Computed values

1. hcp Zr, biaxial ε$_∥$ = -2.4%, (0001) plane: PBEsol volume 22 Å³/atom; vs experimental value: unstrained Zr (P63/mmc): volume 23.28 Å³/atom (diffraction)
2. y-Y$_2$Si$_2$O$_7$, +2% [100] uniaxial strain: revPBE hole mass (harmonic mean over directions) 4.555 m_e
3. Sc2InAl3N6 (Amm2), -1% biaxial strain in the (001) plane: PBE volume 10 Å³/atom
4. In$_3$LiAs$_2$Se$_2$ (P-4m2, No. 115): PBEsol elastic Debye temperature 215.7 K
5. Zn$_3$Cd$_3$S$_4$Se$_2$ (P3m1, No. 156): PBE volume 24 Å³/atom
6. Be$_2$CaCS (P3m1, No. 156), biaxially strained by +3.6% in the (0001) plane, cell otherwise fixed: PBE static permittivity 17
7. GeSi$_2$O$_6$ (C2, No. 5): PBE volume 13 Å³/atom
8. SnSi$_3$O$_8$ (C2/m, No. 12), biaxial ε$_∥$ = +1%, (010) plane: rigid-ion Morse (force field) volume 9 Å³/atom
9. GaInCu$_2$O$_4$ (P-3m1, No. 164), applied [1-100]–[0001] shear of +3.38%: HSE06 calculated smallest direct gap 3.012 eV
10. NbYO$_4$ (P-4m2, No. 115): PBE calculated band gap 1.7 eV; vs experimental value: NbYO4 (C2/c): optical gap 4.1 eV (absorbance spectrum)
11. Pd$_2$BaPAs (P4mm, No. 99), applied [001]–[100] shear of +1.5%: revPBE density of states within about 0.2 eV of the Fermi level 0.366 states/eV per atom
12. AlInScN$_3$ (P3m1, No. 156): LDA energy of formation -1.4 eV/atom
13. orthorhombic GeS: rVV10 (remark: doubtful) mean electron mass 0.32 m_e
14. Co$_5$Pt$_4$Fe$_2$Mn (Pmmm, No. 47): LDA net moment 1.3 μB/atom
15. Al$_2$Ga$_3$YN$_6$ (P3m1, No. 156): PET-MAD-S 1.6 (machine-learned potential) energy of formation -1.1 eV/atom
16. PdPtMn$_2$ (P4/mmm, No. 123): PBE (remark: not the ground state) volume 15 Å³/atom